## Hg6SSe5 [P3m1]
PBEsol results
G_Hill: 14.04 GPa
Young's modulus (Voigt–Reuss–Hill average): 38.65 GPa
C11: 71.98 GPa
C12: 46.05 GPa
C13: 37.48 GPa
C33: 83.82 GPa

## ordered Y2NBr1.5Cl1.5 [Cm]
PET-OMAD-S (machine-learned potential) results
G_Hill: 11.80 GPa
Young's modulus (Voigt–Reuss–Hill average): 28.79 GPa
highest zone-center phonon frequency of the computed cell: 593.7 1/cm
energy relative to the composition-weighted average of Y2NCl3 and Y2NBr3 in their C2/m forms: 0.803 meV/atom
ν_VRH: 0.220
speed of sound (longitudinal, polycrystalline): 2.805 km s⁻¹

## IrRbK2H6 [Fm-3m]
PET-OMAD-S+D3(BJ) (machine-learned potential) results
G_Hill: 18.07 GPa
Young's modulus (Voigt–Reuss–Hill average): 45.70 GPa
C11: 78.74 GPa
C12: 9.11 GPa
C44: 11.28 GPa
highest zone-center phonon frequency of the computed cell: 2189 1/cm

## Ga2V6C [Immm]
PET-OMat-S (machine-learned potential) results
remark: doubtful: the cell is unstable against strain in DFT
G_Hill: 76.89 GPa
Young's modulus (Voigt–Reuss–Hill average): 202.5 GPa
ν_VRH: 0.317
speed of sound (longitudinal, polycrystalline): 6.637 km s⁻¹
aggregate shear-wave velocity V_S: 3.438 km s⁻¹
Debye temperature (elastic): 487.7 K

## MgO [Fm-3m]
LDA results
G_Hill: 136.6 GPa
Young's modulus (Voigt–Reuss–Hill average): 324.3 GPa
C11: 327.3 GPa
C12: 95.61 GPa
C44: 152.5 GPa
ν_VRH: 0.187
lab value: shear modulus = 129.4 GPa (periclase), Young's modulus = 310 GPa (at room temperature, on a single crystal), C11 = 297.8 GPa (single crystal, 300 K), C12 = 94 GPa, C44 = 148 GPa (single crystal, 298 K, adiabatic), Poisson's ratio = 0.185 (rock salt, 300 K, Hill average of single-crystal constants, ultrasonic pulse)

## Ca3Cd2P4 [C2/m]
HSE06 results
G_Hill: 23.97 GPa
Young's modulus (Voigt–Reuss–Hill average): 62.99 GPa
ν_VRH: 0.314
speed of sound (longitudinal, polycrystalline): 4.786 km s⁻¹
aggregate shear-wave velocity V_S: 2.492 km s⁻¹
Debye temperature (elastic): 294.4 K

## Pt4Ru [I4/m]
SevenNet-l3i5 (machine-learned potential) results
G_Hill: 71.03 GPa
Young's modulus (Voigt–Reuss–Hill average): 195.3 GPa
C11: 340.4 GPa
C12: 204.7 GPa
C13: 228.8 GPa
C33: 331.0 GPa

## ZnAg2Ni2 [I4/mmm]
PET-OMat-S (machine-learned potential) results
G_Hill: 42.53 GPa
Young's modulus (Voigt–Reuss–Hill average): 114.3 GPa
C11: 168.2 GPa
C12: 86.87 GPa
C13: 112.5 GPa
C33: 140.8 GPa

## Al5RhMoNb [Pmm2]
MACE-MPA-0 (machine-learned potential) results
G_Hill: 60.97 GPa
Young's modulus (Voigt–Reuss–Hill average): 161.7 GPa
ν_VRH: 0.326
speed of sound (longitudinal, polycrystalline): 6.343 km s⁻¹
aggregate shear-wave velocity V_S: 3.222 km s⁻¹
Debye temperature (elastic): 435.2 K

## Sc4B2SbTe [P-6m2]
SevenNet-0 (machine-learned potential) results
G_Hill: 25.64 GPa
Young's modulus (Voigt–Reuss–Hill average): 68.51 GPa
C11: 88.07 GPa
C12: 53.83 GPa
C13: 55.18 GPa
C33: 132.7 GPa

## ordered BeMgSe1.5Te0.5 [R3m]
PET-MAD-S 1.6 (machine-learned potential) results
G_Hill: 23.04 GPa
Young's modulus (Voigt–Reuss–Hill average): 59.91 GPa
C11: 82.80 GPa
C12: 29.92 GPa
C13: 27.30 GPa
C33: 120.0 GPa

## AuKCsP [P2_1/m]
PBEsol results
G_Hill: 8.82 GPa
Young's modulus (Voigt–Reuss–Hill average): 23.30 GPa
highest zone-center phonon frequency of the computed cell: 310.8 1/cm
ν_VRH: 0.321
speed of sound (longitudinal, polycrystalline): 2.473 km s⁻¹
aggregate shear-wave velocity V_S: 1.271 km s⁻¹

## ordered Sb2S0.5Se1.5Te [R3m]
MACE-MPA-0+D3(BJ) (machine-learned potential) results
G_Hill: 17.83 GPa
Young's modulus (Voigt–Reuss–Hill average): 46.59 GPa
C11: 70.46 GPa
C12: 27.46 GPa
C13: 30.07 GPa
C33: 49.30 GPa

## BiSbTe3 [P2/m]
rVV10 results
G_Hill: 19.64 GPa
Young's modulus (Voigt–Reuss–Hill average): 49.42 GPa
highest zone-center phonon frequency of the computed cell: 146.1 1/cm
energy relative to the composition-weighted average of Sb2Te3 and Bi2Te3 in their R-3m forms: 1.583 meV/atom
ν_VRH: 0.258

## CaPt3P [I4mm]
MACE-MPA-0 (machine-learned potential) results
G_Hill: 37.90 GPa
Young's modulus (Voigt–Reuss–Hill average): 103.8 GPa
C11: 173.3 GPa
C12: 93.59 GPa
C13: 117.2 GPa
C33: 211.4 GPa

## scheelite-type ZrGeO4, at 5 GPa
PET-OMAD-S (machine-learned potential) results
G_Hill: 93.74 GPa
Young's modulus (Voigt–Reuss–Hill average): 248.8 GPa
C11: 422.3 GPa
C12: 188.6 GPa
C13: 150.6 GPa
C33: 353.2 GPa